Simulation summary

## Fe₅Co₄Ge₃O₁₆ [Cm]
r2SCAN+U results
remark: the magnetic order is undecided
largest atomic moment: 3.93 μB
magnetisation: 1.10 T
lead of parallel spins over the best other order: -28.2 meV per magnetic atom

## Mn₂NiF₆ [C2/c]
r2SCAN+U results
largest atomic moment: 4.23 μB
magnetisation: 0.00 T
lead of parallel spins over the best other order: -15.8 meV per magnetic atom

## GdRhWO6 [P-31c]
r2SCAN+U results
remark: the magnetic order is undecided
largest atomic moment: 6.87 μB
magnetisation: 0.71 T
lead of parallel spins over the best other order: 0.0 meV per magnetic atom

## MnAg₂TeO₆ [Imm2]
PBE results
largest atomic moment: 2.19 μB
magnetisation: 0.00 T
lead of parallel spins over the best other order: -23 meV per magnetic atom

## AlZnGd [P6₃mc]
r2SCAN results
largest atomic moment: 7.17 μB
magnetisation: 0.00 T
size of the spin polarisation at Fermi level: 0.0 %
lead of parallel spins over the best other order: -17 meV per magnetic atom

## Tl2WBr6 [I4/m]
r2SCAN+rVV10 results
largest atomic moment: 1.27 μB
magnetisation: 0.00 T
lead of parallel spins over the best other order: -8 meV per magnetic atom

## LuUO4 [Fddd]
r2SCAN results
largest atomic moment: 0.89 μB
magnetisation: 0.16 T
lead of parallel spins over the best other order: 3 meV per magnetic atom

## OsAc₆I₁₀ [P-1]
r2SCAN+rVV10 results
largest atomic moment: 0.17 μB
magnetisation: 0.00 T
lead of parallel spins over the best other order: -20 meV per magnetic atom

## TaCr₂O₆ [P4₂/mnm]
r2SCAN+U results
largest atomic moment: 2.16 μB
magnetisation: 0.62 T
size of the spin polarisation at Fermi level: 100 %
lead of parallel spins over the best other order: 36 meV per magnetic atom

## ordered Rb₀.₅Li₀.₅MnP [P4mm]
r2SCAN+rVV10 results
largest atomic moment: 3.64 μB
magnetisation: 0.00 T
lead of parallel spins over the best other order: -523 meV per magnetic atom

## Cs3CoFeO5 [C2221]
r2SCAN+U results
largest atomic moment: 3.63 μB
magnetisation: 0.00 T
lead of parallel spins over the best other order: -290 meV per magnetic atom

## FeVO3 [Pna21]
r2SCAN+U results
largest atomic moment: 3.83 μB
magnetisation: 0.00 T
lead of parallel spins over the best other order: -155 meV per magnetic atom
observed: FeVO3 (phase not stated): saturation moment per atom 0.03 μB (4.2 K, at 11 kG, weak net moment, vibrating coil magnetometer)

## CrNiBO₄ [Pnma]
r2SCAN results
remark: the magnetic order is undecided
largest atomic moment: 2.38 μB
magnetisation: 0.00 T
lead of parallel spins over the best other order: -45 meV per magnetic atom

## VCoF₉ [P1]
r2SCAN+U results
largest atomic moment: 3.21 μB
magnetisation: 0.00 T
lead of parallel spins over the best other order: -1 meV per magnetic atom

## CuCs₂O₂ [Imma]
r2SCAN results
largest atomic moment: 0.58 μB
magnetisation: 0.00 T
lead of parallel spins over the best other order: -11 meV per magnetic atom

## cobalt metavanadate (CoV₂O₆) [C2/c]
r2SCAN+U results
largest atomic moment: 2.59 μB
magnetisation: 0.00 T
lead of parallel spins over the best other order: -2.5 meV per magnetic atom
observed: CoV2O6 (C2/m): ordered moment 4.77 μB (for Co, including a large orbital part, at 4 K, by neutron diffraction, on a powder); CoV2O6 (P-1): saturation moment per atom 0.3556 μB (single crystal, in a saturating field, magnetisation)

## CoRb₂Te₂ [Ibam]
r2SCAN+rVV10 results
largest atomic moment: 2.29 μB
magnetisation: 0.00 T

## MnLaSi₂ [Cmcm]
PBE results
largest atomic moment: 1.87 μB
magnetisation: 0.30 T
size of the spin polarisation at Fermi level: 15 %
lead of parallel spins over the best other order: 1 meV per magnetic atom
observed: ordered moment 2.07 μB (TbFeSi2 type, for Mn, neutron diffraction), net moment 0.45 μB/atom (extrapolated to infinite field, at 4.2 K, by magnetic measurements, on a polycrystal)

## NiZnCsF₆ [Imma]
r2SCAN+U results
largest atomic moment: 0.95 μB
magnetisation: 0.00 T
lead of parallel spins over the best other order: -34.6 meV per magnetic atom

## AgCs₂F₆ [I4/mmm]
HSE06 results
largest atomic moment: 0.38 μB
magnetisation: 0.00 T
lead of parallel spins over the best other order: 0.0 meV per magnetic atom

## Ge₃VO₈ [Cmmm]
r2SCAN results
largest atomic moment: 0.81 μB
magnetisation: 0.00 T
lead of parallel spins over the best other order: -5.6 meV per magnetic atom

## ferric oxide (Fe₂O₃) [C2/c]
HSE06 results
largest atomic moment: 4.00 μB
magnetisation: 0.54 T
lead of parallel spins over the best other order: -263 meV per magnetic atom
observed: Fe2O3 (α, corundum, R-3c): ordered moment 5 μB (for Fe); Fe2O3 (γ): saturation magnetisation 0.503 T

## Ni₅Ba₅F₂₉ [P1]
r2SCAN+U results
remark: the magnetic order is undecided
largest atomic moment: 0.86 μB
magnetisation: 0.02 T
lead of parallel spins over the best other order: 0.0 meV per magnetic atom

## OsNaK₂O₆ [Imm2]
r2SCAN results
largest atomic moment: 0.49 μB
magnetisation: 0.00 T
lead of parallel spins over the best other order: -2 meV per magnetic atom

## cobalt(II) oxide (CoO) [R3m]
r2SCAN+U results
largest atomic moment: 2.50 μB
magnetisation: 0.00 T
size of the spin polarisation at Fermi level: 0.0 %
lead of parallel spins over the best other order: -36 meV per magnetic atom
observed: CoO (Fm-3m): ordered moment 3.8 μB (for Co, bulk)

## BeFe₂B₂ [Cmmm]
r2SCAN results
largest atomic moment: 1.84 μB
magnetisation: 0.00 T
size of the spin polarisation at Fermi level: 0.0 %
lead of parallel spins over the best other order: -112 meV per magnetic atom

## MnFeF5 [C2/m]
r2SCAN+U results
largest atomic moment: 4.04 μB
magnetisation: 0.00 T
lead of parallel spins over the best other order: -121 meV per magnetic atom

## Mn₄RbAsSe₃ [Amm2]
r2SCAN results
largest atomic moment: 4.03 μB
magnetisation: 0.00 T
lead of parallel spins over the best other order: -422 meV per magnetic atom

## SrMn2N2 [P-3m1]
r2SCAN results
largest atomic moment: 3.45 μB
magnetisation: 0.00 T
lead of parallel spins over the best other order: -619 meV per magnetic atom

## Fe3Ge [Pm-3m]
PBE results
largest atomic moment: 2.20 μB
magnetisation: 1.55 T
size of the spin polarisation at Fermi level: 56 %
lead of parallel spins over the best other order: 115 meV per magnetic atom
observed: ordered moment 2.2 μB (for Fe, magnetization and Mossbauer spectroscopy), saturation moment per atom 1.65 μB (cubic)

## MoZnCl₄ [Cm]
r2SCAN+U+rVV10 results
largest atomic moment: 2.55 μB
magnetisation: 0.00 T
lead of parallel spins over the best other order: -535 meV per magnetic atom

## CoFe₃N [Pm-3m]
PBE results
largest atomic moment: 2.16 μB
magnetisation: 1.93 T
size of the spin polarisation at Fermi level: 60 %
lead of parallel spins over the best other order: 52 meV per magnetic atom